formula & space group & functional & result & lab value \\
\hline
ScCaRbN2 & P-4m2 & DFT (PBE) & ρ 2.713 g/cc; average distance from each atom to its closest neighbor 2.485 Å; unit-cell parameter a 4.270 Å; unit-cell parameter c 6.663 Å; ⟨d⟩ from the Ca site to its 4 NNs 2.276 Å & - \\
BiLi7O6 & R3 & DFT (PBE) & ρ 4.132 g/cc; average distance from each atom to its closest neighbor 1.950 Å; unit-cell parameter a 5.679 Å; unit-cell parameter c 15.26 Å; ⟨d⟩ from the Bi site to its 6 NNs 2.149 Å & - \\
SnPtHf & F-43m & DFT-LDA & ρ 13.27 g/cc; average distance from each atom to its closest neighbor 2.714 Å; unit-cell parameter a 6.269 Å; ⟨d⟩ from the Pt site to its 8 NNs 2.714 Å & a = 6.31 Å (diffraction) \\
ZrNiO3 & R3c & r2SCAN meta-GGA & ρ 5.830 g/cc; average distance from each atom to its closest neighbor 2.042 Å; unit-cell parameter a 5.223 Å; unit-cell parameter c 14.32 Å; ⟨d⟩ from the Zr site to its 6 NNs 2.117 Å & - \\
MoNb & Pm-3m & DFT (PBEsol) & ρ 9.649 g/cc; average distance from each atom to its closest neighbor 2.764 Å; unit-cell parameter a 3.191 Å; ⟨d⟩ from the Nb site to its 8 NNs 2.764 Å & - \\
GaSb (gallium antimonide) & P4/mmm & DFT (PBE) & ρ 6.526 g/cc; average distance from each atom to its closest neighbor 3.236 Å; unit-cell parameter a 3.291 Å; unit-cell parameter c 4.498 Å; ⟨d⟩ from the Ga site to its 14 NNs 3.432 Å & GaSb (zincblende, F-43m): density = 5610 kg/m³ (298 K) \\
RbMg4YAs4 & P2/m & DFT (PBEsol) & ρ 3.926 g/cc; average distance from each atom to its closest neighbor 2.714 Å; unit-cell parameter a 7.218 Å; unit cell dimension b 4.361 Å; unit-cell parameter c 7.678 Å; angle between the a and c axes of the conventional cell 90.76 ° & - \\
B1 sodium bromide & - & r2SCAN meta-GGA & ρ 3.265 g/cc; average distance from each atom to its closest neighbor 2.969 Å; unit-cell parameter a 5.937 Å; ⟨d⟩ from the Br site to its 6 NNs 2.969 Å & density = 3.2 g/cm³ (NaCl structure), a = 5.95 Å (rock salt, X-ray diffraction) \\
K3SbTe4 & R3c & DFT (PBE) & ρ 3.825 g/cc; average distance from each atom to its closest neighbor 3.052 Å; unit-cell parameter a 12.36 Å; unit-cell parameter c 14.77 Å; average distance from the Te site to the atoms in its nearest-neighbour shell 2.769 Å & - \\
Cd4SeTe3 & R3m & r2SCAN meta-GGA & ρ 5.628 g/cc; average distance from each atom to its closest neighbor 2.769 Å; unit-cell parameter a 4.565 Å; unit-cell parameter c 44.70 Å; minimum nearest-neighbour distance for Cd 2.661 Å & - \\
C40 tungsten disilicide & - & DFT (PBE) & ρ 9.757 g/cc; average distance from each atom to its closest neighbor 2.579 Å; unit-cell parameter a 4.614 Å; unit-cell parameter c 6.646 Å; ⟨d⟩ from the Si site to its 10 NNs 2.631 Å & density = 10.12 g/cm³ (CrSi2 type (C40), X-ray density), a = 4.614, c = 6.414 Å (hexagonal) \\
α-quartz SiO2 & P3121 & DFT (PBEsol) & ρ 2.576 g/cc; average distance from each atom to its closest neighbor 1.621 Å; unit-cell parameter a 4.960 Å; unit-cell parameter c 5.454 Å; ⟨d⟩ from the Si site to its 4 NNs 1.623 Å & density = 2.65 g/cm³ (β-quartz (low-temperature, trigonal), 298 K), a = 4.913, c = 5.405 Å (low quartz (α quartz)) \\